Sr<sub>2</sub>Co<sub>2</sub>Ge<sub>2</sub>C (C2/m, No. 12); DFT (r2SCAN) (remark: The state that began with all its spins parallel has moments of quite other sizes, and lies 8.1 meV per spin above this order in r2SCAN, which is far less than in the model. So its spins don't follow the model, and none of these values can be relied on); Curie Weiss temperature -70 K
HfTi<sub>4</sub>Sn (P6/mmm, No. 191); r²SCAN+SOC; magnetic anisotropy constant 0.66 MJ/m³; magnetic anisotropy energy 0.11 meV per magnetic atom
Ga2Al2As2O9 (Pbam), O vacancy, site 2c at 0 0.5 0, in the growth that favours it most; r²SCAN with HSE06 band edges; formation energy with Fermi level at valence band top (charge +1) 0.62 eV
Sr2GaGeN (P21/m), O on N's site, in the growth that favours it most; r²SCAN with HSE06 band edges (remark: further charges may be stable); formation energy with Fermi level in mid gap 0.75 eV
Y<sub>2</sub>Fe<sub>2</sub>Ir<sub>3</sub>B<sub>4</sub> (Fmmm, No. 69); r²SCAN+SOC; magnetic anisotropy constant 2.00 MJ/m³; magnetic anisotropy energy 0.92 meV per magnetic atom
Ti3AuC (P21/m); DFT (r2SCAN); field gradient Vzz (Au) -19.3 ×10²¹ V/m²; field gradient's asymmetry (Au) 0.52; quadrupole coupling size (Au) 255 MHz; highest NQR line (Au) 133 MHz
TlCrBr4 (C2/c); r²SCAN+SOC; magnetic anisotropy constant 0.10 MJ/m³; magnetic anisotropy energy 0.12 meV per magnetic atom
Fe<sub>2</sub>ZnAl (Cmmm, No. 65); r²SCAN+SOC; orbital moments (spins along a, Fe) 0.063 μB; orbital moments (spins along a, Zn) -0.003 μB; orbital moments (spins along b, Fe) 0.060 μB; orbital moments (spins along b, Zn) -0.003 μB
BaAgAs (P6<sub>3</sub>/mmc, No. 194); r²SCAN+SOC (remark: The undoped crystal's own electrons and holes change the coefficient by 10 μV/K or more up to 10¹⁸ per cm³ at 600 K and up to 10¹⁹ at 900 K, and the second set's often at heavier doping and lower temperature too. Those values hang on the gap, and on giving electrons and holes the same relaxation time. r2SCAN usually makes a gap too narrow. HSE06 gives these bands a gap of 0.65 eV); undoped Seebeck coefficient with scattering by density of states (600 K) 28 μV/K
Na<sub>3</sub>OsN<sub>3</sub> (Cmcm, No. 63), 189Os Mössbauer parameters; DFT (r2SCAN); quadrupole coupling (Os) 45.72 mm/s; field gradient Vzz (Os) 64.2 ×10²¹ V/m²; field gradient's asymmetry (Os) 0.15
MoNiAsO (Pmmn); DFT (r2SCAN); formation energy -0.60 eV/atom
Fr<sub>3</sub>Rb<sub>2</sub>AuSb<sub>2</sub> (R-3m, No. 166); r²SCAN+rVV10; quadrupole coupling size (Au) 676 MHz; highest NQR line (Au) 338 MHz
U<sub>2</sub>Ru<sub>3</sub>Be (R-3m, No. 166); DFT (r2SCAN); lowest plasmon 15.20 eV
Sr<sub>6</sub>NiIn<sub>2</sub> (P2<sub>1</sub>/c, No. 14); DFT (r2SCAN); field gradient Vzz (Ni) 2.38 ×10²¹ V/m²; field gradient's asymmetry (Ni) 0.73; quadrupole coupling size (Ni) 9.33 MHz; highest NQR line (Ni) 5.06 MHz; field gradient Vzz (In) -8.10 ×10²¹ V/m²; field gradient's asymmetry (In) 0.95
Ba<sub>3</sub>PtAu (Cmmm, No. 65); DFT (r2SCAN); field gradient Vzz (Pt) -10.7 ×10²¹ V/m²; field gradient's asymmetry (Pt) 0.50
Sb<sub>2</sub>TeSe<sub>2</sub>(0001) [R3m]/ZnTe(110) [F-43m] interface; r²SCAN+rVV10 with HSE06 band edges (remark: this method missed its lab check); valence offset (film less substrate) 0.49 eV
BaCu<sub>2</sub>Se<sub>2</sub> (I4/mmm, No. 139); GW (G0W0 from r²SCAN); calculated least direct gap 1.40 eV; calculated band gap with spin-orbit coupling 1.34 eV; calculated least direct gap with spin-orbit coupling 1.34 eV; vs experiment: BaCu2Se2 (Pnma): band gap = 1.63 eV (diffuse reflectance); BaCu2Se2 (Pnma): optical gap = 1.8 eV (roughly, at room temperature, by optical transmission and diffuse reflectance, on a polycrystal)
Rb<sub>4</sub>CmF<sub>10</sub> (P-1, No. 2); DFT (r2SCAN); hole mass (at 21° from a) 22 m_e; hole mass (at 19° from b) 50 m_e
SrRhIrO<sub>6</sub> (P312, No. 149); r²SCAN shifted to the HSE06 gap; calculated onset above band gap 0.00 eV; onset of direct absorption at 10 per μm 1.04 eV; direct absorption at 589 nm 47 per μm; efficiency of an ideal solar cell 0.5 μm thick by direct absorption 31.6 %
AuSnGeTe3 (P21/m), 197Au Mössbauer spectrum; r²SCAN+rVV10; quadrupole splitting (Au) -2.93 mm/s; field gradient Vzz (Au) -24.6 ×10²¹ V/m²; field gradient's asymmetry (Au) 0.88
CeYZn<sub>2</sub>As<sub>2</sub>O<sub>2</sub> (P4mm, No. 99); DFT (r2SCAN); band centre from the valence band top (filled shells, O 2p) -5.01 eV
film of W<sub>2</sub>C(010) [Pbcn] on Ca<sub>2</sub>Ge(001) [Pnma]; r²SCAN+rVV10; shortest distance across 2.35 Å; interface dipole 1.87 eV
Sc<sub>2</sub>AuSi (Amm2, No. 38); DFT (r2SCAN); field gradient Vzz (Au) 14.7 ×10²¹ V/m²; field gradient's asymmetry (Au) 0.64; quadrupole coupling size (Au) 194 MHz; highest NQR line (Au) 104 MHz
LaHBr<sub>2</sub> (P6<sub>3</sub>/mmc, No. 194), valence-band holes; HSE06+SOC; Seebeck coefficient at 600 K (doping 1e+18 per cm³) 708 μV/K; Seebeck coefficient at 600 K (doping 1e+19 per cm³) 510 μV/K; Seebeck coefficient at 600 K (doping 1e+20 per cm³) 314 μV/K; Seebeck coefficient at 600 K (doping 1e+21 per cm³) 140 μV/K